Simulation summary

According to MACE-MPA-0 (machine-learned potential), MgZn<sub>5</sub>O<sub>6</sub> [P31m] has a compression modulus of 129 GPa.
At the MACE-MPA-0 (machine-learned potential) level, Cs<sub>2</sub>Pb<sub>2</sub>Sn<sub>2</sub>O<sub>7</sub> [P-3] shows a compression modulus of 25 GPa.
At the r2SCAN level, Si3Ge5 [P-43m] shows a compression modulus of 82 GPa.
According to RPBE, SrCdSbF [P4/nmm] has a compression modulus of 39 GPa.
According to PET-OMat-S (machine-learned potential), Si<sub>5</sub>C<sub>3</sub> [P-43m] has a compression modulus of 158 GPa.
According to PET-OMat-S+D3(BJ) (machine-learned potential), BiSb3Se2Te4 [Cm] has a compression modulus of 27 GPa.
At the Stillinger-Weber (force field) level, Cd3ZnTeSe3 [Amm2] shows a compression modulus of 55 GPa.
At the SevenNet-0 (machine-learned potential) level, HgZn4S5 [R3m] shows a compression modulus of 65 GPa.
According to PBEsol, CsRbPtI<sub>6</sub> [F-43m] has a compression modulus of 12 GPa.
According to PBEsol, CdHgSTe [P3m1] has a compression modulus of 49 GPa.
According to MACE-MPA-0 (machine-learned potential), Pb<sub>4</sub>S<sub>2</sub>SeTe [P2/m] has a compression modulus of 43 GPa.
According to MACE-MPA-0 (machine-learned potential), SnGe<sub>2</sub>N<sub>4</sub> [I-42d] has a compression modulus of 164 GPa.
According to SevenNet-0 (machine-learned potential), Al5InSbAs4P [Cm] has a compression modulus of 63 GPa.
At the PBEsol level, B4 C4 Ca1 Pb1 [I422, no. 97] shows a compression modulus of 131 GPa.
According to EAM (force field), TaWMo<sub>2</sub> [P2/m] has a compression modulus of 261 GPa.
According to PET-MAD-S 1.6 (machine-learned potential), K<sub>5</sub>Sr<sub>2</sub>Sb<sub>3</sub> [I4/mmm] has a compression modulus of 18 GPa.
According to r2SCAN, YSc<sub>3</sub>Cu<sub>4</sub> [Im-3m] has a compression modulus of 89 GPa.
According to PET-OMAD-S (machine-learned potential), AuInSe<sub>2</sub> [R3m] has a compression modulus of 50 GPa.
At the EAM (force field) level, CoNiCu [P3m1] shows a compression modulus of 155 GPa.
According to PET-MAD-S 1.6 (machine-learned potential), Nb<sub>2</sub>AsP [Imm2] has a compression modulus of 163 GPa.
At the PET-OMAD-S (machine-learned potential) level, HgTe (mercury telluride) [F-43m] shows a compression modulus of 37 GPa. As measured, it has a bulk modulus of 42.3 GPa.
At the MACE-MPA-0 (machine-learned potential) level, Sn<sub>2</sub>SiGeO<sub>8</sub> [Immm] shows a compression modulus of 204 GPa.
At the MACE-MPA-0 (machine-learned potential) level, PdAuSn<sub>8</sub> [C222] shows a compression modulus of 52 GPa.
According to MACE-MPA-0 (machine-learned potential), ScBS<sub>3</sub> [R-3c] has a compression modulus of 75 GPa.
According to PET-OMAD-S (machine-learned potential), ZrTa<sub>4</sub>C<sub>5</sub> [Immm] has a compression modulus of 288 GPa.
At the PET-OMat-S (machine-learned potential) level, HfZr<sub>4</sub>N<sub>5</sub> [R-3m] shows a compression modulus of 239 GPa.
According to PBEsol, Fe<sub>2</sub>PtNi [Pmmm] has a compression modulus of 224 GPa.
According to PET-OMat-S (machine-learned potential), Co4Ni2PtCu5 [Pmm2] has a compression modulus of 177 GPa.
At the PET-OMat-S+D3(BJ) (machine-learned potential) level, CsKAg4Cl4IBr [Pm] (remark: doubtful: it relaxed to a cell whose proportions differ from the given one's by over 8%) shows a compression modulus of 13 GPa.
At the LDA level, Cu<sub>2</sub>InAlO<sub>4</sub> [P2/m] shows a compression modulus of 171 GPa.
According to PET-OMat-S (machine-learned potential), HfZr<sub>3</sub>Nb<sub>2</sub>C<sub>3</sub>N<sub>3</sub> [Pm] has a compression modulus of 248 GPa.
At the PBEsol level, Th3Sc [Pm-3m] shows a compression modulus of 58 GPa.